{"formula": "Cs3NiS3", "sg": "C2/m", "xc": "DFT-r2SCAN", "ρ_calc [g cm⁻³]": 3.83, "ΔE vs. competing phases [meV/atom]": 39, "atomisation energy per atom [eV per atom]": 3.25}
{"formula": "HgSc2Se4", "sg": "P2/m", "xc": "r²SCAN+rVV10", "ρ_calc [g cm⁻³]": 5.59, "ΔE vs. competing phases [meV/atom]": 91, "atomisation energy per atom [eV per atom]": 4.25}
{"formula": "MnPd4Cu3", "sg": "Im-3m", "xc": "DFT-r2SCAN", "volume per atom [Å³ per atom]": 14}
{"formula": "UCo", "sg": "I213", "xc": "DFT-r2SCAN", "magnetic moment [μB/atom]": 0.0}
{"formula": "AgFeOF2", "sg": "Pmma", "xc": "r²SCAN+U", "ρ_calc [g cm⁻³]": 6.00, "ΔE vs. competing phases [meV/atom]": 52}
{"formula": "Cs2O (caesium oxide)", "sg": "R-3m", "xc": "DFT-PBE", "volume per atom [Å³ per atom]": 40, "experimental value": "volume = 33.10 Å³/atom (diffraction)"}
{"formula": "LuNi2O4", "sg": "I41/a", "xc": "DFT-r2SCAN", "rigidity modulus [GPa]": 82, "Young's modulus E [GPa]": 217}
{"formula": "Eu8Cl15F", "sg": "P21/m", "xc": "r²SCAN+rVV10", "remark": "the magnetic order is undecided", "magnetic moment [μB/atom]": 2.3}
{"formula": "alpha-molybdenum tetrachloride", "sg": "C2/m", "xc": "r²SCAN+U+rVV10", "magnetic moment [μB/atom]": 0.0}
{"formula": "Pb2NiIrO6", "sg": "C2/m", "xc": "DFT-r2SCAN", "ρ_calc [g cm⁻³]": 10.30, "ΔE vs. competing phases [meV/atom]": 88, "atomisation energy per atom [eV per atom]": 4.49, "electronic density of states at the Fermi level N(E_F) [per eV per atom]": 0.19}
{"formula": "RbKO", "sg": "Pnma", "xc": "r²SCAN+rVV10", "magnetic moment [μB/atom]": 0.0}
{"formula": "Rb3Y3Te2S4", "sg": "P-3m1", "xc": "r²SCAN+rVV10", "ρ_calc [g cm⁻³]": 4.19, "ΔE vs. competing phases [meV/atom]": 36, "atomisation energy per atom [eV per atom]": 4.71}
{"formula": "Ti2Nb2Ga", "sg": "I4/mmm", "xc": "DFT-r2SCAN", "volume per atom [Å³ per atom]": 17}
{"formula": "cubic perovskite rubidium germanium bromide", "xc": "DFT-HSE06", "computed energy gap [eV]": 0.9, "experimental value": "RbGeBr3 (perovskite): band gap = 2.74 eV"}
{"formula": "TaVO4", "sg": "Cmmm", "xc": "DFT-r2SCAN", "volume per atom [Å³ per atom]": 11}
{"formula": "RbTlF2", "sg": "R-3m", "xc": "DFT-r2SCAN", "magnetic moment [μB/atom]": 0.0}
{"formula": "HgNiS2", "sg": "C2/m", "xc": "r²SCAN+rVV10", "heat of formation [eV per atom]": -0.3}
{"formula": "Rb3Bi", "sg": "P63/m", "xc": "DFT-HSE06", "computed energy gap [eV]": 0.0}
{"formula": "CsLiHgSe2", "sg": "I-4m2", "xc": "DFT-HSE06", "computed min. direct gap [eV]": 1.73}
{"formula": "cristobalite-like boron phosphate", "xc": "derived from r²SCAN and from AFQMC on cohesion (with the RPA's size correction)", "AFQMC cohesive energy density [eV/Å³]": 0.564}
{"formula": "CsICl4", "sg": "I4/mcm", "xc": "DFT-HSE06", "computed min. direct gap [eV]": 3.55}
{"formula": "Sr2RuTcO6", "sg": "Cmcm", "xc": "DFT-r2SCAN", "largest atom-resolved magnetic moment [Bohr magnetons]": 1.43, "magnetic polarization J [T]": 0.00}
{"formula": "NaTlMn2O8", "sg": "I-4", "xc": "DFT-r2SCAN", "heat of formation [eV per atom]": -1.3}
{"formula": "α-iron(II) sulfate", "xc": "DFT-PBE", "volume per atom [Å³ per atom]": 12, "experimental value": "FeSO4 (Pnma): volume = 11.81 Å³/atom (293 K, diffraction)"}